Compound & Space group & Method & Volume per atom [A^3/atom] & experiment \\
\hline
HfSi & #65 & PBEsol & 17.1 & HfSi (Pnma): volume 16.97 Å³/atom (diffraction) \\